Relaxed structures from a DFT study of interstitial Pd in GeO2 (P3121)

They can include metastable forms and reference structures, such as a clean host or a free molecule. Learned potentials proposed many of the starting structures, and made any amorphous part.

A periodic cell (Ge24O48Pd, charge +2), relaxed in r2SCAN with forces of up to 0.12 eV/Å left:
73
Lattice="-4.9875 -8.6387 0 -9.9751 0 0 0 0 -11.3487" pbc="T T T"
Ge -8.547 -6.199 -11.29
O -4.437 -4.846 -10.886
O -6.729 -0.294 -10.88
O -1.794 -0.338 -10.927
O -8.951 -4.551 -10.809
O -14.103 -7.562 -10.07
O -8.775 -7.264 -9.905
Pd -12.672 -4.956 -9.897
O -11.075 -2.894 -9.949
O -6.317 -2.88 -9.924
Ge -7.733 -8.62 -9.483
Ge -7.812 -0.002 -9.517
Ge -5.418 -4.271 -9.43
Ge -9.863 -4.056 -9.396
O -3.752 -1.339 -8.976
O -6.409 -5.568 -8.862
O -10.989 -5.411 -8.935
O -8.69 -1.401 -8.935
O -3.922 -4.001 -8.401
O -11.824 -8.067 -8.166
O -6.701 -8.282 -8.092
O -8.974 -3.898 -7.91
Ge -11.048 -6.619 -7.568
Ge -3.425 -2.4 -7.612
Ge -6.148 -6.723 -7.515
Ge -8.398 -2.294 -7.437
O -4.434 -6.861 -7.155
O -9.41 -6.942 -7.074
O -1.752 -2.655 -7.148
O -6.7 -2.506 -7.067
O -11.935 -5.875 -6.248
O -6.954 -6.052 -6.107
O -4.23 -1.856 -6.145
O -9.301 -1.617 -6.09
Ge -3.608 -6.233 -5.72
Ge -10.992 -1.934 -5.688
Ge -8.628 -6.283 -5.616
Ge -5.908 -1.918 -5.592
O -1.777 -0.4 -5.262
O -4.298 -4.701 -5.207
O -9.298 -4.74 -5.119
O -6.521 -0.326 -5.139
O -13.705 -7.337 -4.363
O -8.87 -7.411 -4.281
O -11.254 -2.946 -4.269
O -6.271 -2.991 -4.248
Ge -2.862 -0.153 -3.891
Ge -12.634 -8.616 -3.808
Ge -5.288 -4.375 -3.778
Ge -10.27 -4.296 -3.714
O -6.425 -5.673 -3.388
O -3.867 -1.501 -3.368
O -8.691 -1.316 -3.355
O -11.407 -5.519 -3.13
O -6.928 -8.398 -2.43
O -11.775 -8.187 -2.31
O -4.3 -4.062 -2.337
O -9.228 -3.917 -2.343
Ge -6.301 -6.814 -2.064
Ge -3.635 -2.481 -1.909
Ge -8.563 -2.343 -1.932
Ge -11.2 -6.619 -1.775
O -4.585 -7.087 -1.674
O -1.97 -2.724 -1.353
O -6.909 -2.611 -1.392
O -9.536 -6.787 -1.272
O -9.412 -1.589 -0.568
O -6.883 -6.135 -0.53
O -4.405 -1.748 -0.486
O -12.226 -6.111 -0.328
Ge -4.006 -6.549 -0.148
Ge -1.096 -1.873 -0.072
Ge -6.095 -1.86 -0.031

A periodic cell (Ge24O48Pd, charge +2, atomic moments summing to 1.9 μB), relaxed in r2SCAN with forces of up to 0.14 eV/Å left:
73
Lattice="-4.9875 -8.6387 0 -9.9751 0 0 0 0 -11.3487" pbc="T T T"
Ge -8.544 -6.275 -11.344
O -4.467 -4.69 -10.927
O -8.934 -4.62 -10.858
O -6.783 -0.229 -10.909
O -1.766 -0.444 -10.84
O -13.702 -7.042 -9.952
O -11.187 -3.155 -9.994
O -8.758 -7.297 -9.926
O -6.437 -2.847 -9.938
Pd -12.619 -4.855 -9.715
Ge -12.729 -8.479 -9.48
Ge -5.491 -4.229 -9.482
Ge -7.726 -8.633 -9.436
Ge -9.823 -4.194 -9.42
O -8.778 -1.157 -8.951
O -10.85 -5.568 -8.878
O -6.422 -5.573 -8.896
O -3.803 -1.297 -8.921
O -4.122 -3.933 -8.313
O -6.641 -8.268 -8.095
O -11.697 -8.143 -8.095
O -8.962 -3.778 -7.988
Ge -3.554 -2.373 -7.553
Ge -10.928 -6.699 -7.472
Ge -6.082 -6.698 -7.545
Ge -8.451 -2.153 -7.52
O -4.364 -6.838 -7.182
O -1.861 -2.655 -7.157
O -6.769 -2.42 -7.102
O -9.285 -7.014 -6.999
O -11.872 -5.92 -6.211
O -6.839 -6.059 -6.091
O -4.315 -1.817 -6.077
O -9.369 -1.586 -6.134
Ge -13.54 -6.242 -5.713
Ge -11.046 -1.946 -5.723
Ge -8.501 -6.3 -5.568
Ge -6.006 -1.927 -5.582
O -1.835 -0.43 -5.253
O -9.189 -4.734 -5.17
O -4.244 -4.702 -5.197
O -6.605 -0.347 -5.099
O -13.755 -7.338 -4.355
O -6.334 -3.071 -4.285
O -11.249 -2.992 -4.321
O -8.804 -7.387 -4.213
Ge -12.716 -8.633 -3.773
Ge -5.301 -4.418 -3.809
Ge -10.234 -4.332 -3.807
Ge -2.858 -0.18 -3.84
O -6.383 -5.751 -3.385
O -11.312 -5.638 -3.317
O -3.911 -1.494 -3.326
O -8.794 -1.317 -3.313
O -6.852 -8.468 -2.414
O -9.263 -3.964 -2.377
O -11.795 -8.22 -2.318
O -4.356 -4.087 -2.34
Ge -6.242 -6.875 -2.043
Ge -11.156 -6.644 -1.884
Ge -3.724 -2.5 -1.882
Ge -8.629 -2.39 -1.926
O -4.547 -7.148 -1.568
O -2.057 -2.769 -1.354
O -6.954 -2.571 -1.417
O -9.511 -6.879 -1.33
O -12.134 -5.907 -0.556
O -6.876 -6.183 -0.544
O -9.471 -1.749 -0.5
O -4.477 -1.743 -0.466
Ge -3.871 -6.284 -0.239
Ge -1.172 -1.989 -0.052
Ge -6.179 -1.818 -0.033

A periodic cell (Ge24O48Pd, charge +4), relaxed in r2SCAN with forces of up to 0.22 eV/Å left:
73
Lattice="-4.9875 -8.6387 0 -9.9751 0 0 0 0 -11.3487" pbc="T T T"
Pd -11.823 -4.527 -10.903
O -6.769 -0.364 -10.941
O -1.877 -0.201 -10.936
O -9.734 -4.568 -10.814
O -3.898 -4.721 -10.734
O -13.995 -7.515 -9.994
O -6.14 -2.963 -9.978
O -8.925 -7.134 -9.924
O -11.323 -2.862 -9.902
Ge -7.846 -8.46 -9.472
Ge -7.783 -0.07 -9.536
Ge -5.058 -4.157 -9.324
O -6.034 -5.575 -9.033
Ge -10.115 -3.958 -9.032
O -3.717 -1.27 -8.97
O -11.322 -5.313 -8.926
O -8.639 -1.503 -8.949
O -11.75 -8.17 -8.206
O -6.73 -8.168 -8.157
O -3.912 -3.846 -8.048
O -8.851 -3.94 -7.884
Ge -11.137 -6.666 -7.589
Ge -6.02 -6.657 -7.61
Ge -3.313 -2.253 -7.547
Ge -8.207 -2.31 -7.42
O -9.438 -6.823 -7.214
O -1.572 -2.526 -7.214
O -4.362 -6.947 -7.119
O -6.516 -2.546 -7.081
O -6.919 -5.986 -6.252
O -11.914 -5.935 -6.205
O -9.111 -1.636 -6.079
O -4.073 -1.621 -6.08
Ge -13.58 -6.266 -5.676
Ge -8.565 -6.324 -5.73
Ge -10.81 -1.913 -5.676
Ge -5.757 -1.883 -5.603
O -4.285 -4.731 -5.171
O -6.55 -0.352 -5.213
O -1.518 -0.367 -5.187
O -9.154 -4.786 -5.117
O -8.808 -7.531 -4.456
O -13.713 -7.371 -4.315
O -11.169 -3.01 -4.349
O -6.112 -2.891 -4.203
Ge -7.721 -0.113 -3.911
Ge -2.701 -0.136 -3.9
Ge -10.22 -4.378 -3.789
Ge -5.301 -4.398 -3.778
O -6.502 -5.623 -3.369
O -3.531 -1.62 -3.382
O -8.769 -1.43 -3.391
O -11.407 -5.605 -3.3
O -11.817 -8.364 -2.402
O -6.971 -8.28 -2.351
O -4.322 -4.134 -2.297
O -9.365 -3.968 -2.282
Ge -11.208 -6.787 -2.03
Ge -6.45 -6.654 -1.947
Ge -3.677 -2.557 -1.92
Ge -8.619 -2.409 -1.943
O -4.761 -6.916 -1.453
O -9.583 -6.839 -1.393
O -7.002 -2.72 -1.342
O -2.055 -2.991 -1.026
O -4.436 -1.683 -0.6
O -9.493 -1.581 -0.592
O -12.17 -6.219 -0.532
O -7.15 -5.858 -0.509
Ge -6.1 -1.921 -0.062
Ge -3.943 -6.46 -0.025
Ge -8.81 -6.112 -0.004
Ge -1.149 -1.695 -0.046

A periodic cell (Ge24O48Pd, charge +4, atomic moments summing to 1.8 μB), relaxed in r2SCAN with forces of up to 0.30 eV/Å left:
73
Lattice="-4.9875 -8.6387 0 -9.9751 0 0 0 0 -11.3487" pbc="T T T"
Ge -5.983 -2.13 -11.251
Ge -11.086 -1.947 -11.346
Ge -8.531 -6.257 -11.229
O -9.193 -4.693 -10.838
O -1.759 -0.392 -10.834
O -4.44 -4.562 -10.732
O -6.472 -0.477 -10.647
O -13.202 -7.318 -10.5
O -11.335 -3.061 -9.99
O -8.829 -7.395 -9.932
O -6.444 -3.031 -9.817
Ge -10.212 -4.289 -9.44
Ge -7.742 -0.061 -9.373
Ge -2.805 -0.119 -9.438
Ge -5.429 -4.357 -9.237
O -11.167 -5.744 -9.06
O -3.889 -1.425 -8.969
O -8.872 -1.297 -8.952
O -6.397 -5.779 -8.916
O -6.814 -8.397 -8.007
O -11.833 -8.225 -7.967
O -9.248 -3.921 -8.013
O -4.342 -4.017 -7.914
Ge -6.203 -6.838 -7.492
Ge -11.134 -6.661 -7.537
Ge -3.673 -2.426 -7.525
Ge -8.637 -2.348 -7.503
O -4.49 -6.952 -7.096
O -1.974 -2.658 -7.112
O -6.96 -2.542 -7.021
O -9.503 -6.98 -6.938
O -11.991 -5.911 -6.205
O -4.429 -1.699 -6.103
O -9.475 -1.605 -6.14
O -6.968 -6.15 -6.046
Ge -1.193 -1.873 -5.753
Ge -8.66 -6.157 -5.651
Ge -3.68 -6.213 -5.703
Ge -6.094 -1.935 -5.6
O -1.904 -0.315 -5.255
O -9.141 -4.558 -5.164
O -4.283 -4.663 -5.136
O -6.646 -0.323 -5.069
O -13.797 -7.279 -4.284
O -11.305 -2.84 -4.265
O -6.306 -2.962 -4.18
O -8.925 -7.324 -4.08
Ge -12.8 -8.621 -3.791
Ge -10.186 -4.094 -3.804
Ge -2.793 -0.172 -3.773
Ge -5.298 -4.335 -3.74
O -11.099 -5.587 -3.435
O -6.413 -5.647 -3.34
O -3.92 -1.391 -3.227
O -8.793 -1.257 -3.146
Ge -10.262 -6.991 -2.865
O -11.57 -8.151 -2.471
O -6.861 -8.324 -2.362
O -9.188 -3.912 -2.366
O -4.283 -4.069 -2.261
Ge -6.203 -6.745 -1.997
Ge -3.589 -2.478 -1.851
Ge -8.555 -2.375 -1.79
O -4.51 -6.923 -1.496
O -6.861 -2.565 -1.352
O -1.887 -2.627 -1.447
O -9.661 -7.035 -1.165
O -12.059 -5.612 -0.806
O -6.952 -6.037 -0.562
O -4.347 -1.79 -0.408
O -9.382 -1.705 -0.387
Ge -3.845 -5.884 -0.279
Pd -11.509 -7.33 -0.209

A periodic cell (Ge24O48Pd), relaxed in r2SCAN:
73
Lattice="-4.9875 -8.6387 0 -9.9751 0 0 0 0 -11.3487" pbc="T T T"
Ge -8.608 -6.265 -11.293
Ge -3.694 -6.322 -11.346
Ge -10.96 -1.899 -11.267
O -9.332 -4.72 -10.842
O -4.235 -4.743 -10.809
O -6.623 -0.385 -10.842
O -1.621 -0.325 -10.761
O -13.732 -7.384 -9.955
O -6.286 -3.023 -9.967
O -8.752 -7.329 -9.9
O -11.133 -2.824 -9.727
Ge -7.676 -0.058 -9.461
Ge -10.226 -4.293 -9.368
Ge -5.261 -4.342 -9.421
Ge -2.714 -0.025 -9.418
O -8.743 -1.355 -8.951
O -3.766 -1.363 -8.964
O -6.285 -5.693 -8.946
O -11.295 -5.625 -8.936
O -11.698 -8.278 -8.043
O -6.759 -8.303 -7.966
O -9.143 -4.003 -8.005
O -4.258 -3.961 -8.02
Ge -11.101 -6.702 -7.543
Ge -6.102 -6.736 -7.526
Ge -8.573 -2.401 -7.541
Ge -3.599 -2.398 -7.543
O -4.42 -6.955 -7.058
O -9.422 -6.924 -7.072
O -6.883 -2.587 -7.099
O -1.942 -2.674 -7.02
O -4.415 -1.662 -6.156
O -11.921 -6.01 -6.14
O -6.918 -6.045 -6.123
O -9.412 -1.724 -6.141
Ge -3.622 -6.237 -5.655
Ge -6.093 -1.893 -5.683
Ge -8.595 -6.291 -5.647
Ge -11.082 -1.972 -5.631
O -4.278 -4.673 -5.189
O -6.757 -0.337 -5.188
O -9.179 -4.71 -5.146
O -1.717 -0.408 -5.111
O -8.845 -7.396 -4.291
O -11.272 -3.069 -4.257
O -6.357 -2.967 -4.311
O -13.785 -7.29 -4.242
Ge -5.329 -4.301 -3.813
Ge -2.8 -0.064 -3.752
Ge -7.791 -0.021 -3.792
Ge -10.184 -4.35 -3.745
O -11.191 -5.747 -3.314
O -6.382 -5.632 -3.339
O -8.819 -1.35 -3.274
O -3.817 -1.423 -3.288
O -11.774 -8.349 -2.361
O -6.855 -8.191 -2.354
O -9.153 -3.967 -2.352
O -4.383 -3.982 -2.368
Ge -11.062 -6.82 -1.918
Ge -6.184 -6.646 -1.911
Ge -3.515 -2.487 -1.88
Ge -8.543 -2.378 -1.856
O -1.721 -1.992 -1.613
O -4.518 -6.962 -1.408
O -6.851 -2.609 -1.435
O -9.432 -7.014 -1.325
Pd -11.738 -3.966 -1.087
O -11.991 -6.035 -0.58
O -6.966 -5.941 -0.485
O -4.333 -1.757 -0.472
O -9.255 -1.7 -0.386
Ge -6.016 -1.964 -0.015

A periodic cell (Ge24O48Pd, charge +1, atomic moments summing to 1 μB), relaxed in r2SCAN:
73
Lattice="-4.9875 -8.6387 0 -9.9751 0 0 0 0 -11.3487" pbc="T T T"
Ge -13.64 -6.431 -11.288
Ge -8.594 -6.246 -11.326
Ge -6.123 -1.969 -11.332
Ge -1.039 -1.738 -11.274
O -9.316 -4.695 -10.885
O -4.154 -4.794 -10.835
O -6.766 -0.417 -10.828
O -1.681 -0.204 -10.759
O -6.252 -3.054 -9.952
O -11.283 -2.949 -9.994
O -13.832 -7.43 -9.868
O -8.807 -7.267 -9.905
Ge -5.192 -4.363 -9.45
Ge -7.752 -8.571 -9.375
Ge -10.256 -4.295 -9.432
Ge -7.731 -0.073 -9.392
O -6.231 -5.695 -8.965
O -11.328 -5.609 -8.953
O -3.755 -1.33 -8.981
O -8.773 -1.403 -8.915
O -4.19 -3.963 -8.057
O -11.678 -8.28 -8.041
O -6.766 -8.251 -7.953
O -9.232 -3.992 -8.035
Ge -11.087 -6.691 -7.566
Ge -3.573 -2.388 -7.574
Ge -6.066 -6.695 -7.517
Ge -8.584 -2.443 -7.499
O -9.398 -6.896 -7.109
O -6.9 -2.69 -7.06
O -1.898 -2.615 -7.08
O -4.396 -6.949 -7.031
O -4.399 -1.692 -6.177
O -11.87 -6.033 -6.124
O -6.899 -5.956 -6.145
O -9.401 -1.746 -6.1
Ge -8.584 -6.199 -5.707
Ge -6.068 -1.947 -5.689
Ge -13.547 -6.255 -5.633
Ge -11.089 -1.954 -5.64
O -6.766 -0.391 -5.252
O -4.184 -4.677 -5.152
O -9.229 -4.649 -5.171
O -1.703 -0.364 -5.164
O -8.778 -7.243 -4.295
O -11.332 -3.034 -4.252
O -13.737 -7.314 -4.228
O -6.233 -2.951 -4.243
Ge -7.732 -8.569 -3.815
Ge -10.258 -4.348 -3.776
Ge -5.188 -4.279 -3.759
Ge -7.755 -0.07 -3.832
O -6.24 -5.595 -3.26
O -8.806 -1.379 -3.306
O -3.855 -1.214 -3.336
O -11.279 -5.699 -3.219
O -11.66 -8.439 -2.446
O -6.771 -8.226 -2.376
O -4.15 -3.85 -2.373
O -9.317 -3.949 -2.324
Ge -11.016 -6.905 -1.933
Ge -6.121 -6.675 -1.877
Ge -8.594 -2.398 -1.884
Ge -3.664 -2.213 -1.917
O -9.358 -7.011 -1.387
O -4.458 -7.008 -1.39
O -6.929 -2.678 -1.389
O -1.935 -2.286 -1.403
Pd -11.805 -4.323 -0.927
O -11.91 -6.361 -0.452
O -6.93 -5.964 -0.473
O -9.357 -1.634 -0.473
O -4.459 -1.642 -0.465

A periodic cell (Ge24O48Pd, charge +3, atomic moments summing to 1 μB), relaxed in r2SCAN with forces of up to 0.29 eV/Å left:
73
Lattice="-4.9875 -8.6387 0 -9.9751 0 0 0 0 -11.3487" pbc="T T T"
Pd -11.829 -4.554 -11.042
O -9.714 -4.649 -10.852
O -6.758 -0.341 -10.914
O -1.796 -0.168 -10.883
O -3.945 -4.745 -10.799
O -13.949 -7.477 -9.959
O -6.137 -2.961 -9.992
O -11.31 -2.912 -9.971
O -8.879 -7.148 -9.904
Ge -7.739 -0.03 -9.486
Ge -7.792 -8.46 -9.438
Ge -5.065 -4.195 -9.392
Ge -10.135 -4.065 -9.11
O -6.066 -5.583 -9.033
O -3.695 -1.265 -8.986
O -8.646 -1.436 -8.936
O -11.292 -5.371 -8.807
O -11.704 -8.165 -8.151
O -6.716 -8.152 -8.092
O -3.954 -3.862 -8.085
O -8.88 -3.928 -7.952
Ge -6.006 -6.624 -7.587
Ge -3.36 -2.276 -7.57
Ge -11.088 -6.655 -7.523
Ge -8.272 -2.314 -7.444
O -9.386 -6.851 -7.156
O -1.636 -2.527 -7.196
O -4.34 -6.898 -7.107
O -6.584 -2.564 -7.09
O -6.88 -5.942 -6.216
O -11.864 -6.013 -6.088
O -9.171 -1.666 -6.081
O -4.134 -1.647 -6.112
Ge -8.535 -6.267 -5.71
Ge -10.873 -1.919 -5.676
Ge -13.552 -6.273 -5.64
Ge -5.809 -1.913 -5.622
O -6.589 -0.38 -5.223
O -1.565 -0.365 -5.185
O -9.157 -4.728 -5.123
O -4.234 -4.727 -5.131
O -8.783 -7.426 -4.394
O -13.752 -7.401 -4.301
O -11.214 -3.007 -4.331
O -6.166 -2.939 -4.237
Ge -7.744 -0.135 -3.911
Ge -2.741 -0.105 -3.899
Ge -10.231 -4.36 -3.784
Ge -5.277 -4.382 -3.757
O -6.448 -5.638 -3.355
O -3.693 -1.516 -3.424
O -8.787 -1.448 -3.378
O -11.381 -5.619 -3.291
O -11.79 -8.402 -2.433
O -6.964 -8.309 -2.351
O -4.301 -4.05 -2.298
O -9.362 -3.973 -2.281
Ge -11.181 -6.828 -2.047
Ge -6.422 -6.688 -1.948
Ge -3.669 -2.451 -1.945
Ge -8.623 -2.413 -1.919
O -4.745 -6.983 -1.452
O -9.565 -6.911 -1.39
O -6.99 -2.699 -1.349
O -2.034 -2.782 -1.178
O -12.179 -6.263 -0.599
O -9.457 -1.589 -0.556
O -4.448 -1.629 -0.599
O -7.139 -5.881 -0.529
Ge -6.1 -1.897 -0.057
Ge -1.138 -1.682 -0.052
Ge -3.928 -6.485 -0.033
Ge -8.79 -6.164 -0.009

A periodic cell (Ge24O48Pd, charge -2), relaxed in r2SCAN with forces of up to 0.18 eV/Å left:
73
Lattice="-4.9875 -8.6387 0 -9.9751 0 0 0 0 -11.3487" pbc="T T T"
Ge -6.246 -1.842 -11.246
O -4.172 -4.554 -10.951
O -9.118 -4.69 -10.909
O -1.848 -0.464 -10.798
O -7.105 -0.349 -10.838
O -8.771 -7.267 -9.975
O -11.339 -3.115 -9.974
O -6.212 -2.912 -9.847
O -13.579 -6.846 -9.684
Ge -10.148 -4.337 -9.518
Ge -5.154 -4.306 -9.532
Ge -7.779 -8.593 -9.396
Ge -12.848 -8.378 -9.319
O -6.243 -5.591 -8.999
O -11.146 -5.647 -8.936
O -3.83 -1.262 -8.835
O -8.851 -1.134 -8.824
O -6.672 -8.206 -8.075
O -4.168 -3.989 -8.086
O -9.16 -3.853 -8.138
O -11.613 -8.275 -8.04
Ge -6.004 -6.641 -7.604
Ge -10.991 -6.707 -7.546
Ge -3.594 -2.43 -7.524
Ge -8.561 -2.309 -7.535
O -9.298 -6.906 -7.114
O -6.906 -2.624 -7.055
O -1.887 -2.579 -7.098
O -4.371 -6.925 -7.025
O -6.84 -5.934 -6.215
O -11.838 -6.065 -6.13
O -9.402 -1.714 -6.093
O -4.397 -1.944 -6.047
Ge -8.494 -6.184 -5.705
Ge -1.119 -1.903 -5.654
Ge -13.5 -6.331 -5.577
Ge -6.059 -2.278 -5.523
O -9.246 -4.647 -5.269
O -1.795 -0.348 -5.198
O -6.568 -0.657 -5.012
O -4.084 -4.836 -4.873
O -13.728 -7.618 -4.397
O -8.815 -7.255 -4.354
O -6.367 -3.53 -4.367
O -11.3 -3.005 -4.281
Ge -10.294 -4.393 -3.873
Ge -7.774 -8.553 -3.776
Ge -7.651 -0.172 -3.724
Ge -5.217 -4.707 -3.451
O -11.278 -5.769 -3.402
O -3.957 -1.175 -3.367
O -6.438 -6.016 -3.3
O -8.724 -1.508 -3.284
O -9.357 -4.098 -2.394
O -6.837 -8.448 -2.312
O -11.71 -8.292 -2.31
O -4.277 -5.833 -2.15
O -4.905 -3.454 -2.228
Ge -11.081 -6.681 -1.883
Ge -8.7 -2.563 -1.877
Ge -3.904 -2.118 -1.885
Ge -5.794 -6.98 -1.84
O -9.399 -6.963 -1.432
O -2.286 -2.66 -1.392
O -7.128 -2.695 -1.163
Pd -14.209 -8.321 -0.668
O -9.695 -1.85 -0.589
O -6.806 -6.119 -0.534
O -11.832 -5.848 -0.532
O -4.641 -1.351 -0.449
Ge -3.634 -6.159 -0.246
Ge -8.474 -6.272 -0.086
Ge -1.388 -2.054 -0.022

A periodic cell (Ge24O48Pd, charge -1, atomic moments summing to 0.8 μB), relaxed in r2SCAN with forces of up to 0.15 eV/Å left:
73
Lattice="-4.9875 -8.6387 0 -9.9751 0 0 0 0 -11.3487" pbc="T T T"
Ge -6.216 -2.079 -11.337
Ge -1.143 -1.936 -11.335
Pd -10.446 -7.614 -10.968
O -4.281 -4.664 -10.869
O -7.016 -0.575 -10.855
O -9.038 -4.537 -10.808
O -1.737 -0.362 -10.836
O -13.804 -7.26 -10
O -11.267 -2.994 -9.933
O -6.319 -3.035 -9.87
O -8.46 -7.094 -9.714
Ge -10.16 -4.293 -9.479
Ge -12.877 -8.63 -9.422
Ge -7.636 -8.59 -9.382
Ge -5.236 -4.353 -9.423
O -11.225 -5.631 -9.016
O -6.251 -5.663 -8.876
O -3.751 -1.27 -8.945
O -8.916 -1.29 -8.849
O -11.746 -8.239 -8.118
O -4.197 -3.937 -8.056
O -6.581 -8.353 -7.974
O -9.268 -3.947 -7.986
Ge -11.093 -6.677 -7.601
Ge -3.583 -2.364 -7.571
Ge -6.066 -6.738 -7.5
Ge -8.628 -2.392 -7.493
O -9.435 -6.948 -7.092
O -6.929 -2.601 -7.081
O -1.916 -2.609 -7.07
O -4.377 -6.921 -7.045
O -11.892 -5.968 -6.194
O -4.423 -1.703 -6.163
O -6.931 -6.066 -6.118
O -9.412 -1.738 -6.058
Ge -8.623 -6.283 -5.673
Ge -6.099 -1.919 -5.677
Ge -13.544 -6.22 -5.642
Ge -11.105 -1.962 -5.628
O -4.252 -4.67 -5.164
O -6.753 -0.352 -5.231
O -9.218 -4.717 -5.142
O -1.75 -0.398 -5.132
O -8.874 -7.434 -4.37
O -13.747 -7.29 -4.265
O -11.351 -3.067 -4.284
O -6.303 -2.979 -4.279
Ge -12.679 -8.603 -3.773
Ge -10.301 -4.394 -3.772
Ge -5.29 -4.33 -3.773
Ge -2.792 -0.016 -3.756
O -11.32 -5.736 -3.315
O -6.337 -5.66 -3.301
O -3.834 -1.35 -3.263
O -8.77 -1.279 -3.301
O -11.616 -8.307 -2.409
O -6.769 -8.275 -2.367
O -9.366 -3.876 -2.379
O -4.314 -3.96 -2.349
Ge -10.912 -6.741 -1.853
Ge -6.175 -6.69 -1.862
O -9.106 -6.492 -1.851
Ge -8.659 -2.356 -1.915
Ge -3.682 -2.396 -1.853
O -4.476 -6.95 -1.442
O -7.004 -2.727 -1.417
O -2.012 -2.61 -1.363
O -11.989 -5.828 -0.645
O -9.465 -1.658 -0.508
O -4.553 -1.723 -0.463
O -6.887 -6.011 -0.412
Ge -8.642 -6.205 -0.057
Ge -3.631 -6.207 -0.087

A periodic cell (Ge24O48Pd, charge +2, atomic moments summing to 1.9 μB), relaxed in r2SCAN with forces of up to 0.16 eV/Å left:
73
Lattice="-4.9875 -8.6387 0 -9.9751 0 0 0 0 -11.3487" pbc="T T T"
Ge -13.468 -6.291 -11.28
Ge -6.099 -2 -11.25
Ge -1.151 -1.929 -11.315
Ge -8.553 -6.578 -11.127
O -4.28 -4.777 -10.856
O -9.031 -4.886 -10.808
O -6.718 -0.428 -10.796
O -1.9 -0.438 -10.769
O -6.355 -3.178 -9.97
O -11.148 -3.07 -9.984
O -13.715 -7.332 -9.887
O -8.894 -7.546 -9.739
Ge -10.121 -4.388 -9.457
Ge -5.288 -4.486 -9.426
Ge -7.717 -0.039 -9.377
Ge -2.812 -0.229 -9.269
O -6.344 -5.823 -8.963
O -11.162 -5.73 -9.014
O -3.862 -1.573 -8.895
O -8.75 -1.39 -8.946
O -11.696 -8.295 -7.986
O -4.309 -4.162 -7.99
O -9.16 -4.018 -8.032
O -6.754 -8.428 -7.931
Ge -6.143 -6.824 -7.51
Ge -11.065 -6.713 -7.545
Ge -3.685 -2.601 -7.461
Ge -8.586 -2.43 -7.526
O -1.976 -2.75 -7.069
O -9.424 -6.964 -6.964
O -4.458 -7.047 -7.045
O -6.921 -2.641 -7.004
O -11.941 -5.915 -6.228
O -9.456 -1.738 -6.157
O -6.906 -6.072 -6.102
O -4.432 -1.83 -6.063
Ge -3.634 -6.186 -5.75
Ge -1.171 -1.941 -5.725
Ge -8.584 -6.244 -5.598
Ge -6.126 -1.945 -5.596
O -4.37 -4.664 -5.239
O -1.809 -0.378 -5.228
O -6.662 -0.314 -5.186
O -9.135 -4.642 -5.091
O -11.347 -2.953 -4.276
O -13.673 -7.103 -4.236
O -6.342 -2.985 -4.162
O -8.71 -7.249 -4.143
Ge -12.634 -8.45 -3.824
Ge -5.241 -4.301 -3.762
Ge -10.263 -4.232 -3.807
Ge -2.753 -0.033 -3.786
O -8.804 -1.066 -3.363
O -11.148 -5.619 -3.211
O -3.834 -1.298 -3.227
O -6.309 -5.561 -2.987
O -6.593 -8.408 -2.437
O -11.65 -8.243 -2.366
O -4.196 -3.977 -2.384
O -9.308 -3.599 -2.407
Ge -3.597 -2.403 -1.875
Ge -8.698 -1.981 -1.905
Ge -5.914 -6.928 -1.843
Ge -10.989 -6.704 -1.833
Pd -7.752 -4.676 -1.523
O -4.251 -7.05 -1.364
O -9.29 -6.947 -1.352
O -1.924 -2.631 -1.385
O -7.094 -2.594 -1.321
O -4.461 -1.777 -0.464
O -9.501 -1.433 -0.461
O -6.853 -6.297 -0.409
O -11.797 -6.022 -0.42

A periodic cell (Ge24O48Pd, charge +1, atomic moments summing to 1 μB), relaxed in r2SCAN:
73
Lattice="-4.9875 -8.6387 0 -9.9751 0 0 0 0 -11.3487" pbc="T T T"
Ge -8.536 -6.4 -11.268
Ge -3.684 -6.322 -11.323
Ge -6.112 -1.941 -11.295
Ge -1.063 -1.835 -11.317
O -9.258 -4.821 -10.826
O -4.224 -4.716 -10.849
O -6.731 -0.365 -10.826
O -1.739 -0.309 -10.804
O -13.825 -7.356 -9.91
O -6.309 -3.031 -9.921
O -11.176 -2.931 -9.914
O -8.749 -7.35 -9.814
Ge -5.245 -4.351 -9.443
Ge -10.196 -4.304 -9.37
Ge -2.72 -0.057 -9.352
Ge -7.735 0 -9.419
O -6.267 -5.71 -8.982
O -11.261 -5.621 -8.923
O -8.744 -1.361 -8.947
O -3.758 -1.405 -8.934
O -11.705 -8.258 -8.031
O -6.663 -8.336 -7.981
O -9.109 -3.98 -8.039
O -4.239 -4.014 -8.031
Ge -6.037 -6.742 -7.564
Ge -11.063 -6.702 -7.53
Ge -3.588 -2.46 -7.525
Ge -8.528 -2.391 -7.53
O -9.387 -6.958 -7.056
O -4.357 -6.937 -7.082
O -1.9 -2.69 -7.077
O -6.857 -2.615 -7.048
O -6.848 -6.044 -6.16
O -11.867 -5.97 -6.136
O -9.392 -1.724 -6.145
O -4.367 -1.722 -6.124
Ge -8.52 -6.272 -5.683
Ge -3.579 -6.198 -5.681
Ge -11.07 -1.967 -5.679
Ge -6.048 -1.916 -5.642
O -9.106 -4.676 -5.2
O -4.229 -4.642 -5.181
O -1.731 -0.41 -5.17
O -6.67 -0.323 -5.216
O -8.728 -7.287 -4.253
O -13.732 -7.246 -4.268
O -11.273 -3.057 -4.292
O -6.268 -2.953 -4.226
Ge -10.187 -4.365 -3.861
Ge -12.695 -8.593 -3.841
Ge -5.233 -4.303 -3.766
Ge -2.746 -0.019 -3.784
O -8.757 -1.292 -3.373
O -11.138 -5.768 -3.332
O -6.291 -5.624 -3.282
O -3.852 -1.296 -3.285
O -11.719 -8.34 -2.387
O -6.727 -8.293 -2.379
O -4.201 -3.941 -2.366
O -9.243 -3.84 -2.408
Ge -11.019 -6.82 -1.883
Ge -6.11 -6.718 -1.911
Ge -8.536 -2.264 -1.935
Ge -3.675 -2.335 -1.876
O -4.442 -6.975 -1.417
O -6.91 -2.613 -1.381
O -1.969 -2.467 -1.393
O -9.387 -7.135 -1.292
Pd -10.808 -4.367 -0.974
O -11.956 -6.183 -0.464
O -6.916 -6.04 -0.482
O -9.387 -1.585 -0.535
O -4.437 -1.705 -0.425
